Simulation summary

NiPtFe (I4mm), +2.4% biaxial strain in (110), no Poisson relaxation | MS1 | net magnetization 1.37 Bohr magnetons per atom
HfS2 (hafnium disulfide) (R-3m) | DFT (LDA) | relative energy (octahedral 1T polymorph taken as zero) 12.37 meV atom⁻¹
Sr2ScNbO6 (C2/m) | DFT (r2SCAN) | lowest Γ-point phonon frequency excluding acoustic modes (imaginary reported as negative) 62.90 cm-1 | ε∞ (isotropic average) 4.510 | mean long-wavelength refractive index 2.124
SrGaB2S2O4 (P-1) | SevenNet-0 (machine-learned potential) (remark: doubtful: it relaxed to a cell whose proportions differ from the given one's by over 8%) | formation energy from the elements -1.82 eV per atom
AcRbSe2 (P63/mmc) | DFT (PBEsol) | volume 35.3 Å^3/atom
half-Heusler PtTiGe, (110) in-plane biaxial strain of +1.5% | optB86b-vdW | E_strained − E_unstrained 6.162 meV atom⁻¹ | mean in-plane stress σ∥ (positive = tensile) 3.644 GPa
KIrSe2 (P-3m1) | r2SCAN+D3(BJ)-ATM | volume 22.9 Å^3/atom
MgAl2SiO6 (R-3) | MACE-MPA-0 (machine-learned potential) | formation energy from the elements -2.93 eV per atom
Ca3WO6 (tricalcium tungstate) (C2/m), -3% [100] uniaxial strain | DFT (r2SCAN) (remark: without LO-TO splitting) | ω_max(Γ) 833 cm-1; vs lab value: unstrained Ca3WO6 (P21/c): highest zone-centre phonon 811 cm⁻¹ (powder, Raman)
PtPdAgIn (Pmmm) | rMS-RPBEl | calculated band-gap energy 0.00 eV
GaAlIn2Se4 (I-42m) | hybrid DFT (HSE06) | formation energy from the elements -0.71 eV per atom
Pt4Ru (R-3m) | MACE-MPA-0 (machine-learned potential) | C44 52.53 GPa | νH 0.368 | speed of sound (longitudinal, polycrystalline) 4.435 km/s | transverse elastic wave velocity in the polycrystal 2.028 km/s | elastic Debye temperature θD 274.1 K
Cd2SnO4 (cadmium stannate) (Imma), lattice fixed to that of Mg2SnO4 | hybrid DFT (HSE06) | calculated lowest direct bandgap 2.494 eV
TiRh5 (Cmmm) | optB88-vdW | mean density of states in a window of roughly ±0.2 eV centred on EF 1.115 states/eV per atom
SrCaO2 (R-3m) | GW (G₀W₀@r2SCAN) | calculated lowest direct bandgap 5.715 eV
Al5Sb3As2 (Cm), (001) in-plane biaxial strain of +1.5% | SevenNet-0 (machine-learned potential) (remark: without LO-TO splitting) | ω_max(Γ) 307 cm-1